First-principles data

* tetragonal lead titanium oxide: SevenNet-0 (machine-learned potential) (remark: doubtful: it relaxed to a cell whose proportions differ from the given one's by over 8%) volume 14.3 Å³ per atom [observed: volume 12.68 Å³/atom (298 K, diffraction)]
* TiWN [P3m1]: PBE volume 12.3 Å³ per atom
* calcium magnesium oxide (CaMgO2) [P4/mmm, tetragonal]: PBE volume 12.1 Å³ per atom
* RbYS2 [R-3m], -0.8% biaxial strain in the (0001) plane: PBEsol volume 26.1 Å³ per atom [observed: unstrained RbYS2 (R-3m): volume 26.95 Å³/atom (302 K, diffraction)]
* quartz (silicon dioxide) [P3121, trigonal], uniaxial [0001] strain of +2.4%: non-SCC DFTB (tight binding) volume 12.6 Å³ per atom [observed: unstrained SiO2 (P3221): volume 12.55 Å³/atom (diffraction)]
* ordered Sc0.5Ga0.5N [R-3m, rhombohedral], under biaxial strain of +1% in the (0001) plane: PET-OMAD-S (machine-learned potential) volume 10.4 Å³ per atom
* Al3Cu [Pm-3m]: PET-OMAD-S (machine-learned potential) volume 14.7 Å³ per atom
* ε-dititanium nitride [P42/mnm, tetragonal], uniaxial [110] strain of +1.6%: GFN1-xTB (tight binding) volume 12.3 Å³ per atom [observed: unstrained Ti2N (P42/mnm): volume 12.37 Å³/atom (diffraction)]
* hexagonal lithium phosphide [P63/mmc, hexagonal]: PBE volume 14.8 Å³ per atom [observed: volume 14.63 Å³/atom (167 K, diffraction)]
* niobium metal (Nb): PBEsol volume 17.5 Å³ per atom [observed: volume 17.98 Å³/atom (diffraction)]
* titanium trialuminide (TiAl3) [P4/mmm, tetragonal]: PBEsol volume 16.1 Å³ per atom
* Ta [Im-3m]: EAM (force field) volume 18.0 Å³ per atom [observed: volume 18.06 Å³/atom (diffraction)]
* L11 PtCu [R-3m], +1% biaxial strain in the (0001) plane: PBE volume 14.1 Å³ per atom
* TaLaBa2O6 [R-3, rhombohedral]: SCAN volume 16.1 Å³ per atom
* AlBN2 [R3m, rhombohedral]: PBEsol volume 8.2 Å³ per atom
* ordered Mg0.5Zn0.5Te [P-4m2, tetragonal], under biaxial strain of -3% in the (001) plane: PBE volume 30.9 Å³ per atom